{"formula": "HfN (hafnium nitride)", "sg": "No. 194", "case": "(101̄0) surface plane, 5.4 Å slab", "xc": "GGA-PBEsol", "surface formation energy [J m⁻²]": 2.30}
{"formula": "ordered Ga₀.₂Al₀.₈P (100)", "sg": "No. 119", "case": "7.8 Å slab", "xc": "revPBE+D3(BJ)", "calculated minimum direct band gap [eV]": 1.791}
{"formula": "ordered PdGe₀.₅Si₀.₅ (001)", "sg": "No. 4", "case": "5.4 Å slab", "xc": "GGA-PBE", "avg. NN distance rNN [Å]": 2.416, "film thickness (nucleus to nucleus) [Å]": 4.020, "shortest nearest-neighbor distance [Å]": 2.364}
{"formula": "CaAg (001)", "sg": "No. 63", "case": "11.7 Å slab", "xc": "r2SCAN+rVV10", "remark": "doubtful: it includes the strain energy of another functional's geometry", "surface formation energy [J m⁻²]": 0.85}
{"formula": "Y2BiO2", "sg": "I4/mmm", "case": "neutral Y vacancy, 25-atom cell, from the pure elements", "xc": "SevenNet-0 (machine-learned potential)", "defect formation enthalpy ΔHf [eV]": 5.56}
{"formula": "ordered Cs₀.₅K₀.₅RbZrF₆", "sg": "No. 156", "xc": "HSE06@PBE", "calculated band gap Eg [eV]": 9.49}
{"formula": "CaGaN (100)", "sg": "No. 129", "case": "8.8 Å slab", "xc": "GGA-PBE", "calculated band gap Eg [eV]": 0.00}
{"formula": "BaSrZnAs2", "sg": "P3m1", "xc": "GGA-PBEsol", "cell parameter a [Å]": 4.375, "c-axis length [Å]": 8.572, "ρ_calc [g/cm^3]": 5.144, "avg. NN distance rNN [Å]": 2.861, "shortest nearest-neighbor distance [Å]": 2.539}
{"formula": "PdCuSi₂Ge₂", "sg": "No. 160", "xc": "PET-OMat-S (machine-learned potential)", "mean atomic volume [Å³ per atom]": 16.8}
{"formula": "ordered BiSbSeS₀.₅Te₁.₅", "case": "2D form", "xc": "RPBE+D3", "remark": "doubtful", "EA [eV]": 4.49}
{"formula": "In₂Ga₂As₃N", "sg": "No. 42", "xc": "GGA-PBEsol", "mean atomic volume [Å³ per atom]": 21.7}
{"formula": "lonsdaleite-type tin (0001)", "case": "7.6 Å film with H-terminated surfaces", "xc": "GGA-PBE", "EA [eV]": 4.39}
{"formula": "Na₂LiSbO₄ (112̄0)", "sg": "No. 187", "case": "5.4 Å slab", "xc": "GGA-PBEsol", "work function φ [eV]": 4.12}
{"formula": "ordered Sc₀.₂₅In₀.₂₅Al₀.₂₅Ga₀.₂₅N", "sg": "No. 6", "xc": "r²SCAN", "average high-frequency dielectric constant": 5.765}
{"formula": "Cu3AsS4", "sg": "Pmn21", "xc": "PBE+D3(BJ)", "calculated band gap Eg [eV]": 0.00, "expt.": "band gap = 1.24 eV"}
{"formula": "Na₂TaVO₆", "sg": "No. 146", "xc": "LDA", "electron effective mass m* [m₀]": 1.44}
{"formula": "CuBiOTe", "sg": "P4/nmm", "xc": "PET-OMAD-S (machine-learned potential)", "mean atomic volume [Å³ per atom]": 19.1}
{"formula": "Ba₃Zr₂O₇", "sg": "No. 139", "case": "neutral O monovacancy (V_O) (site 1 of 3), 24-atom host supercell, chemical potentials taken from the elemental phases", "xc": "GGA-PBE", "remark": "doubtful: it includes the strain energy of another functional's geometry", "defect formation enthalpy ΔHf [eV]": 6.41}
{"formula": "ordered In₀.₅GaAl₀.₅O₃", "sg": "No. 8", "case": "neutral Li in an interstitial position (Liᵢ), 30-atom host supercell, chemical potentials taken from the elemental phases", "xc": "SevenNet-0+D3(BJ) (machine-learned potential)", "defect formation enthalpy ΔHf [eV]": -0.80}
{"formula": "wurtzite boron nitride (101̄0)", "case": "6.6 Å slab", "xc": "HSE06@PBE", "EA [eV]": 1.08, "expt.": "BN (cubic, F-43m): electron affinity = -0.3 eV"}
{"formula": "zinc-blende ZnSe", "sg": "F-43m", "case": "(110) surface, 4.0 Å film", "xc": "HSE06@PBE", "EA [eV]": 3.06, "expt.": "electron affinity = 4.12 eV ((110) face, photoemission ionisation energy minus band gap)"}
{"formula": "MoSTe", "case": "Bi substituting for Te in a sheet, 1 in 12", "xc": "GGA-PBEsol", "energy of substitution [eV]": 1.36}
{"formula": "BiAs (bismuth arsenide)", "sg": "No. 160", "xc": "GGA-PBE", "mean atomic volume [Å³ per atom]": 29.2}
{"formula": "In₃AlGa₂Se₃Te₃", "case": "2D form", "xc": "HSE06", "remark": "doubtful", "VBM depth below vacuum [eV]": 5.28}
{"formula": "Rh₃Si₂ (0001)", "sg": "No. 164", "case": "5.0 Å slab", "xc": "optB88-vdW", "density of states N(E) averaged over approximately EF ± 0.2 eV [states/eV per atom]": 0.579}
{"formula": "WSiC₂", "sg": "No. 156", "case": "N on the C site (N_C) (next to 4 Si), 1/16 substitution", "xc": "r²SCAN", "cell parameter a [Å]": 3.087, "c-axis length [Å]": 11.14, "average of the 4 shortest interatomic distances from the doping site [Å]": 1.932, "relative variation of the volume per atom [%]": -0.796}
{"formula": "Ge2TeSe", "sg": "Pmc21", "xc": "PBE0@PBE", "calculated minimum direct band gap [eV]": 1.420}
{"formula": "CaCu5-type SrCu₅", "sg": "No. 191", "xc": "GGA-PBE", "density of states N(E) averaged over approximately EF ± 0.4 eV [states/eV per atom]": 0.421}
{"formula": "AuCu5", "case": "(001) film, about 13 Å thick ({111} on the underlying cubic axes), with Zn for the outermost Cu", "xc": "GGA-PBEsol", "remark": "doubtful", "density of states N(E) averaged over approximately EF ± 0.2 eV [states/eV per atom]": 0.339}
{"formula": "BiSbSeTe₂", "sg": "No. 6", "case": "2D form, 2-layer", "xc": "PBE+D3(BJ)", "cleavage energy [J m⁻²]": 0.42}
{"formula": "HfSnO₄ (100)", "sg": "No. 65", "case": "10.2 Å slab", "xc": "optB88-vdW", "surface formation energy [J m⁻²]": 1.24}
{"formula": "MgSnN₂ (magnesium tin nitride)", "sg": "No. 156", "case": "(112̄0) surface plane, 5.2 Å slab", "xc": "GGA-PBE", "calculated minimum direct band gap [eV]": 0.280, "expt.": "bulk MgSnN2 (alloy, Fm-3m): band gap = 2.3 eV"}